MoCr2Ge6 (001) surface (C222), 13.4 Å thick by GGA-PBE (remark: doubtful) => surface energy 1.11 J/m2
Mg2GeSiN4 (P2_1) by DFT-LDA => energy of formation -1.20 eV/atom
α-SnS (Pnma), (110) surface, 7.6 Å film by LAK => calculated smallest direct gap 1.411 eV; vs expt.: bulk SnS (orthorhombic puckered-layer (Pmcn), Pnma): smallest direct gap 1.28 eV (300 K, polarized reflection/transmission)
Co4Si3Ge (R3) by r²SCAN => energy of formation -0.36 eV/atom
rock-salt stannous telluride (Fm-3m) by r²SCAN => calculated gap between filled and empty levels 0.000 eV
scandium orthoaluminate (ScAlO3) (R3c), (11-20) facet, 5.1 Å thick by GGA-PBE => surface energy 1.32 J/m2
Hf2CO (R-3m) by GGA-PBE => energy of formation -1.85 eV/atom
Ag12Sn3Sb (Pmm2), neutral missing Ag atom (site 5 of 8), 32-atom supercell by GGA-PBEsol => density of states within about 0.4 eV of the Fermi level 0.282 states/eV per atom
3R-WS2 (R3m), sheet, 2 layers by PBE+D3(BJ) (remark: doubtful) => ionization energy 5.18 eV; vs expt.: WS2 (R3m): ionisation energy 5.74 eV (film, 1 layer)
Cd2Al5 (I4/mmm) by GGA-PBEsol => lattice constant a 2.941 Å, lattice constant c 28.99 Å, density 4.765 g/cm³, mean distance to the nearest neighbour 2.875 Å, shortest distance between two atoms 2.813 Å
ZrSn2S6 (C2/m), atomically thin sheet, 1-layer by rev-vdW-DF2 => electron affinity 5.90 eV
germanium triphosphide (GeP3) (R-3m), neutral missing Ge atom, 32-atom supercell by BLYP => density of states within about 0.4 eV of the Fermi level 0.211 states/eV per atom
H4NF (P63mc), O substituting for F, 12.5% O by HSE06+D3(BJ) => calculated widest gap near the Fermi level 3.537 eV, calculated gap between filled and empty levels 3.151 eV, net spin moment of the cell 1 μB, largest spin moment on one atom 0.671 μB
CuGaPCl (11-20) surface (R3m), 5.8 Å thick by GGA-PBE => electron affinity 4.30 eV
RuCoGa2 (110) surface (P4/mmm), 6.2 Å thick by DFT-LDA => density of states at the Fermi level 1.271 states/eV per atom
Ti2Si3C5 (R3m), Ti-site In (site 2 of 2), x_In = 25% by revTPSS => calculated gap between filled and empty levels 0.000 eV
WMoSi4 (110) surface (Cmme), 5.9 Å thick by GGA-PBE => density of states within about 0.2 eV of the Fermi level 0.448 states/eV per atom
Be2CdZnTe2Se2 (Cm) by revPBE+D3 => volume 23.4 Å³/atom
Mo3WS4Se4 (R3m), atomically thin sheet, 1-layer by r²SCAN+D3(BJ) => mean distance to the nearest neighbour 2.444 Å, height between the outermost atoms 3.220 Å, lattice constant a 6.475 Å
SnSi7 (I-42m), Co substituting for Si (site 1 of 3), 1 in 28 by r²SCAN => lattice constant a 5.581 Å, lattice constant c 11.00 Å, mean distance from the doped site to its 4 nearest neighbours 2.260 Å, change in volume per atom -1.016 %
Mg8Te3SSe4 (R-3m) by PET-OMAD-S (machine-learned potential) => volume 21.9 Å³/atom
nickeline (nickel monoarsenide) (P6_3/mmc), (10-10) facet, 9.4 Å thick by GGA-PBEsol => density of states within about 0.2 eV of the Fermi level 0.684 states/eV per atom
TiNbSi2 (Immm) by vdW-DF2 => calculated band gap 0.00 eV
WZrSb2Cl2 (P-6m2) by TPSS => density of states within about 0.4 eV of the Fermi level 0.440 states/eV per atom